Compound & Symmetry & Case & Method & Result & lab value \\
\hline
triclinic C$_6$H$_4$ClNO$_2$ & P$\bar{1}$, No. 2 & at 1.5 GPa & r²SCAN+D3(BJ) & volume 9.9 Å³/atom & C6H4ClNO2 (P-1) at ambient pressure: volume = 11.01 Å³/atom (90 K, diffraction) \\
orthorhombic Ag$_2$BiSbS$_2$Cl$_4$ & Amm2, No. 38 & - & PBEsol+D3(BJ) & computed band gap 0.91 eV & - \\